LaAuS2 (Pnnm, #58) by GGA-PBEsol → shear modulus (Hill average) 18.57 GPa, Young's modulus (Hill average) 49.83 GPa, Poisson's ratio (Hill average) 0.342, longitudinal speed of sound in a polycrystal 3.375 km/s, transverse speed of sound in a polycrystal 1.654 km/s
Cd2AlPO2 (Cmc2_1, #36) by TASK (remark: doubtful) → hole mass (harmonic mean over directions) 1.109 m_e
CsLiMgTe2 (C2/m) by r²SCAN → volume 35.2 Å³/atom
Mg2Pd3Sb (C2/m, #12) by SOGGA11 → density of states within about 0.4 eV of the Fermi level 0.364 states/eV per atom
MgZnGeSe4 (I-4) by r²SCAN → static permittivity 9.0
HfZrSn2O8 (Immm, #71) by HSE → theoretical band gap 4.00 eV
MgCd2Zn2O5 (R3m) by HSE (remark: without LO-TO splitting) → top optical phonon 634 cm-1
VWPd2 (Cmmm, #65) by HSE → density of states within about 0.2 eV of the Fermi level 0.447 states/eV per atom, mean Fermi velocity 4.819 10⁵ m/s, shear modulus (Hill average) 117.9 GPa, Young's modulus (Hill average) 305.7 GPa, Poisson's ratio (Hill average) 0.296, longitudinal speed of sound in a polycrystal 5.615 km/s
hexagonal close-packed ruthenium metal by GGA-PBEsol → elastic constant C13 193.1 GPa, elastic constant C33 703.1 GPa, elastic constant C44 206.2 GPa, Poisson's ratio (Hill average) 0.245, longitudinal speed of sound in a polycrystal 7.099 km/s, transverse speed of sound in a polycrystal 4.126 km/s; vs measured: C13 168.2 GPa (hcp, single crystal, 298 K, adiabatic), C33 624.2 GPa (hcp, single crystal, 298 K, adiabatic), C44 189.1 GPa, Poisson's ratio 0.25 (hcp, 298 K, annealed), longitudinal speed of sound 6534 m/s (hcp), transverse speed of sound 3668 m/s, or 3.668 km/s (polycrystal, 293 K)
GaSBr (Pmn2_1, #31) by BEEF-vdW → shear modulus (Hill average) 10.70 GPa, Young's modulus (Hill average) 25.79 GPa, Poisson's ratio (Hill average) 0.205
Sn2GeSi (Pmm2, #25), -1.5% [010] uniaxial strain by SCAN → theoretical band gap 0.00 eV
Pb2CdSnTe4 (R-3m, #166) by GGA-PBEsol → energy of formation -0.32 eV/atom
Sn3Te (P4/mmm, #123) by HSE → theoretical band gap 0.00 eV
YHgNS (R-3m) by PET-OMat-S+D3(BJ) (machine-learned potential) → energy of formation -0.64 eV/atom
titanium mononitride (Cmcm, #63), fixed MoN cell by GGA-PBEsol → phonon-limited resistivity at 300 K 25.7 μΩ cm; vs measured: unstrained TiN (Fm-3m): resistivity 25 μΩ cm (bulk)
Y2SiS (R-3m, #166) by HSEsol → bulk modulus 78 GPa